Calculated properties

Ti3Ge [P42/n, no. 86]; r²SCAN; volume 17 Å³ per atom
AgZn3GaS5 [P1, no. 1]; r2SCAN+rVV10; volume 20 Å³ per atom
Mg2Si2As3P [C2, no. 5]; r²SCAN; volume 23 Å³ per atom
aluminium monosulfide [R3m, no. 160]; rev-vdW-DF2; volume 22 Å³ per atom
bismuth oxytelluride [I4/mmm, no. 139]; HSE; volume 20 Å³ per atom
ThAu2Si2 [I4/mmm, no. 139]; r²SCAN; volume 19 Å³ per atom
NbV3O8 [Cmmm, no. 65]; HSE; volume 10 Å³ per atom
CaFe2P2 [I4/mmm, no. 139]; GGA-PBEsol; volume 14 Å³ per atom [measured: volume 14.84 Å³/atom (diffraction)]
Cd4BeS5 [I-4, no. 82]; r²SCAN; volume 23 Å³ per atom
NaLuTe2 [R-3m, no. 166]; r2SCAN+rVV10; volume 30 Å³ per atom
Li2B [Cmcm, no. 63]; r²SCAN; volume 14 Å³ per atom
CoZn3 [P63/mmc, no. 194]; r²SCAN; volume 13 Å³ per atom
La3Sn4 [Cmcm, no. 63]; GGA-PBEsol; volume 30 Å³ per atom
Mn3Nb6O11 [P-3m1]; r2SCAN+U; volume 12 Å³ per atom
Co4ZnGa11 [P2/m, no. 10]; r²SCAN; volume 15 Å³ per atom
SnSb2Te4 [R-3m]; vdW-DF-cx; volume 32 Å³ per atom [measured: volume 31.94 Å³/atom (diffraction)]